Computed values

In the lab, GeN2Zn (Pna21) shows a volume of 11.40 Å³/atom (diffraction).
Q: What does PET-MAD-S 1.6 (machine-learned potential) give for GeN₂Zn in No. 160?
A: The mean atomic volume is 11.5 Å³ per atom.

Q: What does SevenNet-l3i5 (machine-learned potential) give for NaCu2 in P6/mmm?
A: The mean atomic volume is 15.7 Å³ per atom.

In the lab, BaO3Ti (Pm-3m) at ambient pressure shows a volume of 13.61 Å³/atom (diffraction).
Q: What does rigid-ion Morse (force field) give for cubic perovskite BaO₃Ti (pressurized to 3 GPa)?
A: The mean atomic volume is 12.6 Å³ per atom.

Task: estimate the BLYP result for ordered PbZr₀.₅Ti₀.₅O₃ in No. 87.
Answer: mean atomic volume 13.9 Å³ per atom